Simulation summary

Within GGA-PBEsol, cubic platinum silicide (PtSi) (P2₁3) (remark: without LO-TO splitting) is found to have a maximum zone-center phonon frequency (no LO-TO splitting) of 308 cm^-1.
cubic Mg₄VN₄ (P4̄3m) was studied in LDA (remark: doubtful: it includes the strain energy of another functional's geometry), where its formation energy equals -0.57 eV/atom.
Within GFN1-xTB (tight binding), h-boron nitride (P6₃/mmc) (+1.5% [11̄00] uniaxial strain) is found to have a calculated minimum direct band gap of 3.302 eV. As measured, BN (hexagonal (h-BN), P63/mmc) has a smallest direct gap of 6.45 eV (film, doped, 300 K, photocurrent excitation spectroscopy).
Within GGA-PBE, orthorhombic Li₂Pt₅Zn₅ (Cmm2) (remark: doubtful: it includes the strain energy of another functional's geometry) is found to have a formation energy of -0.38 eV/atom.
Within HSE06@PBE, calcite-type GaBO3 (R-3c) is found to have a calculated bandgap of 5.55 eV.
HfGeO4 (Pmn21) (-0.8% biaxial strain in the (001) plane) was studied in GGA-PBEsol, where its average volume per atom equals 17.6 Å^3/atom. When unstrained HfGeO4 (I41/a) is measured, the volume is 10.34 Å³/atom (diffraction).
hexagonal SiGe (P6̄m2) was studied in LDA, where its min. optical phonon freq. at Γ (imag. as negative) equals 67.32 cm^-1.
Within GGA-PBEsol, Zr3TaC4 (Pm-3m) is found to have a formation energy of -0.88 eV/atom.